At the vdW-DF-C09 level, CsCl-type LiAg (#221) (+2% strain along the [110] axis, no transverse cell relaxation) shows a calculated bandgap of 0.00 eV.
According to GGA-PBEsol, orthorhombic Ga1 Sb3 Se1 Te5 (#44) has an a-axis length of 4.272 Å, a lattice constant b of 6.128 Å, a unit-cell edge length c of 21.95 Å, a mass density of 6.659 g cm⁻³, a ⟨d$_{NN}$⟩ of 3.001 Å and a smallest first-neighbour distance of gallium of 2.963 Å.
According to r²SCAN, rhombohedral Ni1 Ru1 (#166) (lattice fixed to that of NiCu) has a calculated bandgap of 0.00 eV.
At the r²SCAN level, Hf3Zr5N8 (P-6m2) (P-6m2 order with 38% unlike pairs) shows a volume per atom of 11.9 Å³ per atom.
According to PET-OMat-S (machine-learned potential), sudburyite (PdSb) (#194) has a lowest zone-center optical phonon frequency (negative if imaginary) of 77.78 cm^-1.
At the PBE+U level, tetragonal Eu2 Ir4 Mg17 (#121) shows an a-axis length of 10.09 Å and a unit-cell edge length c of 9.995 Å.
According to GGA-PBEsol, hexagonal Al1 Ga1 In2 S6 (#187) (at 2 GPa) has a volume per atom of 20.2 Å³ per atom.
At the GGA-PBEsol level, α-NaH$_{2}$N shows a directional harmonic mean hole mass ⟨1/m$_{h}$*⟩⁻¹ of 2.184 m0.
According to LDA, rhombohedral Ga1 In1 O6 Sc2 (#146) (applied [0001]–[11$\bar{2}$0] shear of +3%) has a calculated direct band gap of 3.840 eV.
At the GGA-PBE level, orthorhombic Cd$_{2}$SnO$_{4}$ (remark: doubtful) shows a lattice constant b of 10.13 Å. In experiments on it, a = 5.546, b = 9.888, c = 3.193 Å (diffraction, on the paper's own axes).
At the SevenNet-l3i5 (machine-learned potential) level, monoclinic K2 Nb1 O6 Sb1 (#6) (applied [100]–[010] shear of +1.5%) shows an E$_{strain}$ of 0.800 meV atom⁻¹ and a shear stress τ of 1.292 GPa.
According to GFN1-xTB (tight binding), 15R-SiC (-1.2% (0001) biaxial strain) has a directional harmonic mean hole mass ⟨1/m$_{h}$*⟩⁻¹ of 1.019 m0, an E$_{strain}$ of 5.102 meV atom⁻¹ and an average of the two in-plane principal stresses (tension taken as positive) of -6.143 GPa. Measurements on unstrained SiC (phase not stated) find a hole mass of 1 m_e.
According to LDA, Li2SiO3 (Cmc21) (-1.6% biaxial strain in the (100) plane) has a directional harmonic mean hole mass ⟨1/m$_{h}$*⟩⁻¹ of 2.187 m0, an E$_{strain}$ of 2.891 meV atom⁻¹ and an average of the two in-plane principal stresses (tension taken as positive) of -2.699 GPa.
According to GGA-PBEsol, orthorhombic Mo4 P6 Ta1 W1 (#25) has an a-axis length of 3.216 Å, a lattice constant b of 9.613 Å, a unit-cell edge length c of 5.580 Å, a mass density of 8.994 g cm⁻³, a ⟨d$_{NN}$⟩ of 2.443 Å and a smallest first-neighbour distance of phosphorus of 2.435 Å.
According to GGA-PBE, rhombohedral Mg1 O3 Si1 (#155) (remark: doubtful) has a directional harmonic mean hole mass ⟨1/m$_{h}$*⟩⁻¹ of 2.652 m0.
At the GFN1-xTB (tight binding) level, hexagonal Mo3 Re1 S8 (#187) (at 0.5 GPa) (remark: doubtful: it relaxed to a cell whose proportions differ from the given one's by over 8%) shows a volume per atom of 17.6 Å³ per atom.